Computed values

triclinic Cd1 Pb5 S2 Se4 in P1 was studied in HISS+SOC, where its computed smallest direct gap equals 0.811 eV. Within PBEsol, rhombohedral Hf1 O3 Pb1 in R3m is found to have a computed smallest direct gap of 2.986 eV. As measured, Hf1 O3 Pb1 (perovskite, Pbam) has a band gap of 3.4 eV (optical measurement). cubic Li3 Se4 Ta1 in P4̄3m (using the Li₃VSe₄ cell parameters) was studied in rSCAN, where its computed smallest direct gap equals 3.163 eV. Within HSE06, rhombohedral Cd3 Te7 Zn4 in R3m is found to have a computed smallest direct gap of 1.659 eV and an orientationally averaged effective hole mass (harmonic average) of 0.289 mₑ. Within r2SCAN+D3(BJ)+SOC, Sb4O2S2TeSe in Cm (+2% uniaxial strain along [010]) is found to have a computed smallest direct gap of 0.986 eV. rhombohedral ordered Cd₀.₆Hg₀.₄S in R3m was studied in HSE06, where its computed smallest direct gap equals 1.117 eV. trigonal Ga1 N3 Sc2 in P3̄m1 (ε_biax = -0.5% in the (0001) plane) was studied in PBE0-1/3, where its computed smallest direct gap equals 4.533 eV. CsInO2 in R-3m (on the lattice of RbInO2) was studied in GW (G0W0 from PBEsol), where its computed smallest direct gap equals 3.779 eV. rhombohedral N8 Sn5 Zr1 in R3̄m was studied in AM05, where its computed smallest direct gap equals 0.767 eV. Within r2SCAN, rhombohedral Al1 P1 Te1 Zn1 in R3m is found to have a computed smallest direct gap of 1.731 eV. Within DD-RSH-CAM, hexagonal Cs1 Na1 Te1 in P6̄m2 is found to have a computed smallest direct gap of 3.125 eV. KGaGe in P63/mmc was studied in HSE06, where its computed smallest direct gap equals 0.883 eV and its orientationally averaged effective hole mass (harmonic average) equals 0.095 mₑ. tetragonal ordered Ca₀.₂₅Sr₀.₇₅S in P4/mmm (ε_biax = -1.5% in the (100) plane) was studied in HSE06, where its computed smallest direct gap equals 3.328 eV. Within HSE06, MnAlGe in Pnma is found to have a computed smallest direct gap of 2.000 eV. Within optB86b-vdW, rhombohedral Al2 As3 In2 P1 in R3m is found to have a computed smallest direct gap of 0.474 eV. triclinic Br2 Cl4 Pd1 Se2 in P1̄ was studied in HSE06+D3, where its computed smallest direct gap equals 3.004 eV.